Simulation summary

| crystal | symmetry | case | experimental value | theory | remark | result |
|---|---|---|---|---|---|---|
| ZrZnGe2 | P4/mmm | (111) surface | - | the study of adsorption in HSE06+D4 (starting from r2SCAN's structures) | - | HSE06-D4 Ead of H 0.162 eV |
| Ti3VMo | P21/m, monoclinic | (100) facet | - | r²SCAN | - | surface energy γ 2.02 J m-2 |
| Mg2Cd2Te3Se | C2 | - | - | r2SCAN+rVV10 | - | Eb (hydrogenic donor) 32.8 meV; donor Bohr radius 25.6 Å; ε_static (point-charge screening) 8.6 |
| La4Mg3In | Im-3m, cubic | - | - | r²SCAN | - | magnetic moment 0.00 Bohr magnetons per atom |
| brannerite-type CdV2O6 | C2/m, monoclinic | (10-1) facet | - | r²SCAN | - | surface energy γ 0.49 J m-2 |
| Ti5N2 | C2/c | - | - | r²SCAN | - | H adsorption energy (r2SCAN) -1.33 eV |
| Ge2Sb2S5 | P-3m1, trigonal | - | - | r²SCAN | - | volume per atom 24.3 Å³ per atom |
| PaTiTc2 | Fm-3m | - | - | r²SCAN | - | volume per atom 17.4 Å³ per atom |
| LaGaSe2 | R-3m, rhombohedral | - | - | r2SCAN+rVV10 | - | crystal density 5.23 g/cm^3; signed distance to the hull of all other phases (positive above) 210 meV atom⁻¹; cohesive energy per atom 4.60 eV per atom |
| anglesite (PbSO4) | Pnma | (001) surface | - | r2SCAN+rVV10 | about 1.1 eV less on a face of like energy | depth of the conduction band minimum below the vacuum level in semilocal DFT 3.02 eV; ionization potential (semilocal DFT) 7.74 eV |
| Cu16CdSnB14Se32 | I-4, tetragonal | spin polarization neglected | - | r2SCANh | - | crystal density 5.73 g/cm^3 |
| Ga4As3P | P-43m, cubic | - | - | r²SCAN | - | lowest antisite pair formation energy 2.78 eV |
| YNiSi2 | Cmcm | - | - | r²SCAN | - | crystal density 5.24 g/cm^3; signed distance to the hull of all other phases (positive above) -30 meV atom⁻¹; cohesive energy per atom 5.40 eV per atom; density of states at the Fermi level 0.34 per eV per atom |
| cubic SrTiO3 | Pm-3m, cubic | - | volume 11.91 Å³/atom (diffraction) | r2SCAN+U | - | volume per atom 12.0 Å³ per atom |
| Ag2GeSeS2 | Cmc21, orthorhombic | - | - | r²SCAN | - | incompressibility 55 GPa |
| YNiRuSi2 | I-4m2, tetragonal | - | - | r²SCAN | - | crystal density 6.50 g/cm^3; signed distance to the hull of all other phases (positive above) 15 meV atom⁻¹; cohesive energy per atom 5.79 eV per atom; density of states at the Fermi level 0.47 per eV per atom |